Calculated properties

formula, symmetry, case, method, result, measured
Fe2Cu2Ga, R-3m, -, r²SCAN, largest atom-resolved magnetic moment 2.79 μB; saturation magnetisation μ_0M_s 1.04 T; abs(P(EF)) 1 %; ferromagnetic stabilization energy relative to the lowest competing magnetic order 13 meV per magnetic atom, -
Y4NiMn3O12, "P-1, #2", -, r²SCAN+U, K0 184 GPa, -
tin(II) oxide, "Pmn21, #31", H replacing Sn, the study of a defect in DD-RSH-CAM (with r²SCAN+rVV10's lattice and size correction), DD-RSH-CAM acceptor transition level of the defect relative to the valence band maximum 0.42 eV; deepest defect level from the nearest band edge (DD-RSH-CAM) 0.42 eV, -
Hf3N, R-3c, interstitial B, r²SCAN, binding energy Eb of one inserted B atom 0.58 eV; lattice volume expansion due to a single boron interstitial 6.1 Å3; change in total magnetic moment of the cell on adding one B atom 0.00 μB, -
rhodium monoarsenide, "Pnma, #62", -, r²SCAN, mean atomic volume 15.6 Å3/atom, volume 15.09 Å³/atom (diffraction)
BaAl4Se7(101), "Pmn21, #31", -, r²SCAN, specific surface energy 0.52 J/m2, -
LaScTe3, "Pnma, #62", -, HSE, computed direct gap Eg^dir 0.23 eV; density 6.23 g/cm^3; E_hull (compound itself excluded from the hull) 36 meV atom⁻¹, -
BaLa2MgO5, "Immm, #71", -, r²SCAN+rVV10, modulus of rigidity (G) 58 GPa; E 149 GPa, -
CaGaH5, "P21, #4", -, r²SCAN, mean atomic volume 13.2 Å3/atom, -
Ti7MoCo16Ge8, "Fm-3m, #225", -, r²SCAN, modulus of rigidity (G) 97 GPa; E 251 GPa, -
wurtzite-derived Mg2SbN3, Cmc21, -, r²SCAN, r2SCAN-calculated ε_inf 4.99, -
Zr3TaN4(01-15), "R-3m, #166", -, r²SCAN, work function Φ 2.81 eV, -
LaMo2SbO9, "C2/c, #15", Ni replacing Sb, "the study of a defect (r²SCAN, against HSE06's band edges)", defect formation enthalpy at mid-gap EF under the growth conditions most favourable to the defect 1.78 eV, -
MnIr2, "Immm, #71", "neutral vacancy on the Ir sublattice, Ir-rich", r²SCAN, formation enthalpy 1.74 eV, -
CaYO2(O2), "Cm, #8", -, HSE, computed direct gap Eg^dir 2.30 eV, -
Ni2HfSb, "P63/mmc, #194", -, r²SCAN+rVV10, density 11.27 g/cm^3; E_hull (compound itself excluded from the hull) 32 meV atom⁻¹; crystal binding energy relative to isolated atoms 5.39 eV per atom; density of states at the Fermi level 0.66 per eV per atom, -
MnFe3Al4(103), "P4/mmm, #123", -, r²SCAN, work function Φ 4.50 eV, -
stannite Cu2HgSiTe4(101), "I-42m, #121", -, r²SCAN, specific surface energy 0.35 J/m2, -
Ca2AlVO5, "Ima2, #46", -, r²SCAN, total magnetic moment per atom 0.00 μB/atom, -
Ta8Mn, I4/mmm, (210) surface, r²SCAN, specific surface energy 2.75 J/m2, -
NaPaO3(100), "Pnma, #62", -, r²SCAN+rVV10, specific surface energy 1.28 J/m2, -
CdGaAsS(010), "Pca21, #29", -, band alignment in G0W0 (on r²SCAN's bands), G₀W₀ ionisation potential (IP) 6.01 eV; depth of the G0W0 conduction band minimum below the vacuum level at the most stable surface 4.16 eV, -
Ti3InO(100), "Pm-3m, #221", slab: large, RPBE, RPBE adsorption energy of H -0.42 eV; ΔE_ads(OH) at the RPBE level -1.448 eV; ΔE_H* − ΔE_OH* from RPBE 1.03 eV, -
scheelite zirconium orthogermanate(001), -, -, r²SCAN, specific surface energy 1.14 J/m2, -